DFT results

TiNi2AuZn2 (space group #99), (110) surface plane, t_film = 8.4 Å | r²SCAN+rVV10 (remark: doubtful: it includes the strain energy of another functional's geometry) | surface energy per unit area: 1.78 J m⁻²
Ge3Si3N8 (space group #174), neutral vacancy on the N sublattice (V_N) (next to 3 Si), 28 atoms/cell | PBE | mean radial shift ⟨Δr⟩ of the defect's first neighbours (negative if inward): -0.070 angstrom | maximum atomic displacement in the host lattice: 0.074 angstrom
9R-ZnS, neutral interstitial O atom (O_i), 24-atom supercell, S-rich conditions | PBE | E_form: 0.27 eV
W3Se5S, two-dimensional crystal | HSEsol (remark: doubtful: it includes the strain energy of another functional's geometry) | enthalpy of mixing from the two-dimensional end members WSe2 and WS2 of the same structure type: 0.471 meV/atom
Ga2Ge2O7 (space group #15), (001) surface plane, t_film = 9.3 Å | HSE06@PBE | ionization energy: 8.71 eV
In3PAs2 (space group P3m1) | HSE06+D3(BJ) | theoretical minimum direct band gap: 0.485 eV; vs expt.: In3PAs2 (alloy, F-43m): band gap = 0.7 eV (0 K, transmission edge and photoluminescence)
Al4P3Sb (space group #160), neutral vacancy on the Al sublattice (V_Al) (site 4 of 4), 32 atoms/cell | LDA | theoretical widest gap in the density of states around EF: 0.374 eV | theoretical energy separation between the highest filled and lowest empty states: 0.000 eV
Cd3Hg2Te5 (space group #160) | PBE | elastic constant C33: 58.41 GPa | elastic constant C44: 11.06 GPa | νH: 0.337
zinc-blende CdS, (110) surface plane, t_film = 8.4 Å | Stillinger-Weber (force field) | surface energy per unit area: 0.92 J m⁻²
AuAg (space group #59), (010) surface plane, t_film = 8.1 Å | PBEsol (remark: doubtful) | density of states within about 0.2 eV of the Fermi energy: 0.323 states/eV per atom
CdCl2 (space group #166), two-dimensional crystal, 3-layer slab | PBE+D3(BJ) | ionization energy: 7.96 eV
WP2 (space group Cmc21), (010) surface, 11.1 Å film | PBE | density of states within about 0.2 eV of the Fermi energy: 0.375 states/eV per atom